First-principles data

## Sn3PbTe4 [Pm-3m]
PBEsol results
theoretical density: 7.052 g/cm^3
nearest-neighbor distance averaged over all atoms: 3.162 angstrom
lattice parameter a: 6.323 angstrom
mean distance d_avg of the 6 nearest atoms from the Te site: 3.162 angstrom

## MgSn5As4 [P-42m]
PBE results
theoretical density: 4.988 g/cm^3
nearest-neighbor distance averaged over all atoms: 2.874 angstrom
lattice parameter a: 6.634 angstrom
c-axis length: 6.940 angstrom
mean distance d_avg of the 4 nearest atoms from the Sn site: 2.941 angstrom

## Ta3WC2 [P-3m1], P-3m1 ordering, 12% unlike pairs
r2SCAN results
theoretical density: 15.41 g/cm^3
nearest-neighbor distance averaged over all atoms: 2.175 angstrom
lattice parameter a: 3.100 angstrom
c-axis length: 19.44 angstrom

## BaPbZr2S6 [P4/mmm]
PBEsol results
theoretical density: 4.895 g/cm^3
nearest-neighbor distance averaged over all atoms: 2.678 angstrom
lattice parameter a: 4.962 angstrom
c-axis length: 9.912 angstrom
mean distance d_avg of the 6 nearest atoms from the Zr site: 2.480 angstrom

## NiAl5 [R-3c]
PBEsol results
theoretical density: 3.652 g/cm^3
nearest-neighbor distance averaged over all atoms: 2.701 angstrom
lattice parameter a: 4.699 angstrom
c-axis length: 27.62 angstrom
mean distance d_avg of the 12 nearest atoms from the Ni site: 2.745 angstrom

## Sr2SnPbO6 [P4/mmm]
PBEsol results
theoretical density: 6.942 g/cm^3
nearest-neighbor distance averaged over all atoms: 2.218 angstrom
lattice parameter a: 4.147 angstrom
c-axis length: 8.307 angstrom
mean distance d_avg of the 6 nearest atoms from the Sn site: 2.053 angstrom

## VCl2I2 [Cmmm]
r2SCAN+D3(BJ) results
theoretical density: 4.326 g/cm^3
nearest-neighbor distance averaged over all atoms: 2.430 angstrom
lattice parameter a: 7.970 angstrom
b lattice parameter: 9.214 angstrom
c-axis length: 3.927 angstrom
mean distance d_avg of the 2 nearest atoms from the V site: 2.209 angstrom

## Pb4S3Se [Pm]
PBEsol results
theoretical density: 7.873 g/cm^3
nearest-neighbor distance averaged over all atoms: 2.937 angstrom
lattice parameter a: 5.966 angstrom
b lattice parameter: 5.945 angstrom
c-axis length: 5.971 angstrom
interaxial angle β in the conventional cell: 90.01 deg

## Cs3AlF6 [Fm-3m]
PBE results
theoretical density: 4.285 g/cm^3
nearest-neighbor distance averaged over all atoms: 2.254 angstrom
lattice parameter a: 9.422 angstrom
mean distance d_avg of the 6 nearest atoms from the Al site: 1.848 angstrom
lab value: a = 9.323 Å (diffraction)

## CsCl-type PdMg
PBEsol results
theoretical density: 6.974 g/cm^3
nearest-neighbor distance averaged over all atoms: 2.724 angstrom
lattice parameter a: 3.146 angstrom
mean distance d_avg of the 8 nearest atoms from the Mg site: 2.724 angstrom
lab value: a = 3.17 Å (B2)

## LiLaP2O7 [I-4m2]
LDA results
theoretical density: 4.726 g/cm^3
nearest-neighbor distance averaged over all atoms: 1.783 angstrom
lattice parameter a: 3.330 angstrom
c-axis length: 20.27 angstrom
mean distance d_avg of the 5 nearest atoms from the P site: 1.692 angstrom

## SnP [F-43m]
PBEsol results
theoretical density: 4.340 g/cm^3
nearest-neighbor distance averaged over all atoms: 2.650 angstrom
lattice parameter a: 6.119 angstrom
shortest distance between tin and a neighbouring atom: 2.650 angstrom
lab value: SnP (hexagonal): density = 4.98 g/cm³ (298 K)

## ordered TaSe1.25S0.75 [Cm]
r2SCAN+D3(BJ) results
theoretical density: 7.891 g/cm^3
nearest-neighbor distance averaged over all atoms: 2.513 angstrom
lattice parameter a: 11.79 angstrom
b lattice parameter: 6.818 angstrom
c-axis length: 7.521 angstrom
interaxial angle β in the conventional cell: 122.3 deg

## ordered CdS0.5Te0.5 [P3m1], P3m1 ordering, 12% unlike pairs
r2SCAN results
theoretical density: 5.303 g/cm^3
nearest-neighbor distance averaged over all atoms: 2.656 angstrom
lattice parameter a: 4.402 angstrom
c-axis length: 28.70 angstrom

## AlAg [Pm-3m]
PBE results
theoretical density: 6.606 g/cm^3
nearest-neighbor distance averaged over all atoms: 2.803 angstrom
lattice parameter a: 3.236 angstrom
shortest distance between silver and a neighbouring atom: 2.803 angstrom

## Co3Al4 [C2/m]
PBE results
theoretical density: 4.742 g/cm^3
nearest-neighbor distance averaged over all atoms: 2.404 angstrom
lattice parameter a: 11.26 angstrom
b lattice parameter: 3.908 angstrom
c-axis length: 4.805 angstrom
interaxial angle β in the conventional cell: 109.4 deg

## K2BiNbO6 [Pmm2]
PBEsol results
theoretical density: 5.739 g/cm^3
nearest-neighbor distance averaged over all atoms: 2.147 angstrom
lattice parameter a: 4.080 angstrom
b lattice parameter: 8.142 angstrom
c-axis length: 4.146 angstrom
mean distance d_avg of the 6 nearest atoms from the Bi site: 2.080 angstrom

## L12 Mg3Sn
r2SCAN results
theoretical density: 3.619 g/cm^3
nearest-neighbor distance averaged over all atoms: 3.144 angstrom
lattice parameter a: 4.447 angstrom
mean distance d_avg of the 12 nearest atoms from the Sn site: 3.144 angstrom
lab value: Mg3Sn (Pm-3m): a = 4.53 Å (nanostructure, aberration-corrected STEM)

## ordered Cd0.5Zn0.5O [Pmc21], P1 ordering, 67% unlike pairs
r2SCAN results
theoretical density: 6.222 g/cm^3
nearest-neighbor distance averaged over all atoms: 2.028 angstrom
lattice parameter a: 3.394 angstrom
b lattice parameter: 6.006 angstrom
c-axis length: 5.493 angstrom

## rutile TiO2 [P42/mnm]
PBE results
theoretical density: 4.155 g/cm^3
nearest-neighbor distance averaged over all atoms: 1.958 angstrom
lattice parameter a: 4.640 angstrom
c-axis length: 2.965 angstrom
mean distance d_avg of the 6 nearest atoms from the Ti site: 1.973 angstrom
lab value: density = 4.25 g/cm³ (rutile, synthetic), a = 4.59 Å (tP6)

## Ba2ZrSnSe6 [P4/mmm]
PBEsol results
theoretical density: 5.529 g/cm^3
nearest-neighbor distance averaged over all atoms: 2.823 angstrom
lattice parameter a: 5.227 angstrom
c-axis length: 10.54 angstrom
mean distance d_avg of the 2 nearest atoms from the Se site: 2.620 angstrom

## SrPd2As2 [I4/mmm]
PBE results
theoretical density: 7.313 g/cm^3
nearest-neighbor distance averaged over all atoms: 2.735 angstrom
lattice parameter a: 4.440 angstrom
c-axis length: 10.37 angstrom
mean distance d_avg of the 16 nearest atoms from the Sr site: 3.406 angstrom
lab value: a = 4.383, c = 10.179 Å

## VNb2TaS8 [Cmmm]
PBE results
theoretical density: 4.678 g/cm^3
nearest-neighbor distance averaged over all atoms: 2.396 angstrom
lattice parameter a: 8.424 angstrom
b lattice parameter: 8.439 angstrom
c-axis length: 6.734 angstrom
mean distance d_avg of the 3 nearest atoms from the S site: 2.437 angstrom

## Be3Ga [P-6m2]
PBEsol results
theoretical density: 3.656 g/cm^3
nearest-neighbor distance averaged over all atoms: 2.296 angstrom
lattice parameter a: 2.451 angstrom
c-axis length: 8.448 angstrom
mean distance d_avg of the 12 nearest atoms from the Ga site: 2.654 angstrom

## CdO [P4/nmm]
rVV10 results
theoretical density: 7.268 g/cm^3
nearest-neighbor distance averaged over all atoms: 2.278 angstrom
lattice parameter a: 4.250 angstrom
mean distance d_avg of the 4 nearest atoms from the Cd site: 2.278 angstrom
lab value: CdO (rock-salt, Fm-3m): density = 8.15 g/cm³

## TiMoN2 [P-3m1]
PBE results
theoretical density: 7.206 g/cm^3
nearest-neighbor distance averaged over all atoms: 2.148 angstrom

## ordered Si0.5Ge0.5 [P63/mmc]
PBEsol results
theoretical density: 4.759 g/cm^3
nearest-neighbor distance averaged over all atoms: 2.600 angstrom
lattice parameter a: 3.712 angstrom
c-axis length: 5.891 angstrom
shortest distance between silicon and a neighbouring atom: 2.600 angstrom

## GaBSb2 [P3m1]
PBEsol results
theoretical density: 5.883 g/cm^3
nearest-neighbor distance averaged over all atoms: 2.380 angstrom
lattice parameter a: 3.969 angstrom
c-axis length: 6.703 angstrom
mean distance d_avg of the 4 nearest atoms from the Ga site: 2.561 angstrom

## cubic KCdF3 [Pm-3m]
PBE results
theoretical density: 3.888 g/cm^3
nearest-neighbor distance averaged over all atoms: 2.418 angstrom
lattice parameter a: 4.466 angstrom
mean distance d_avg of the 6 nearest atoms from the Cd site: 2.233 angstrom

## 6H-SiC [P63mc], P63mc configuration 2 prior to optimization
rev-vdW-DF2 results
theoretical density: 3.187 g/cm^3
nearest-neighbor distance averaged over all atoms: 1.892 angstrom
lattice parameter a: 3.090 angstrom
c-axis length: 15.16 angstrom
shortest distance between silicon and a neighbouring atom: 1.891 angstrom
lab value: density = 3.22 g/cm³ (6H, ceramic, hot pressed, 92% 6H with minor other polytypes, minimal porosity), a = 3.086, c = 15.117 Å (6-layer polytype, 300 K, listed as wurtzite, but c matches 6H)

## AgWO3 [Pm-3m]
r2SCAN results
theoretical density: 9.535 g/cm^3
nearest-neighbor distance averaged over all atoms: 2.110 angstrom
lattice parameter a: 3.896 angstrom
mean distance d_avg of the 12 nearest atoms from the Ag site: 2.755 angstrom

## wurtzite MgTe [P63mc], relaxed from Cmc2_1
PBE results
theoretical density: 3.660 g/cm^3
nearest-neighbor distance averaged over all atoms: 2.817 angstrom
lattice parameter a: 4.607 angstrom
c-axis length: 7.499 angstrom
shortest distance between magnesium and a neighbouring atom: 2.817 angstrom
lab value: density = 3.85 g/cm³ (wurtzite), a = 4.54, c = 7.39 Å (wurtzite, 298 K)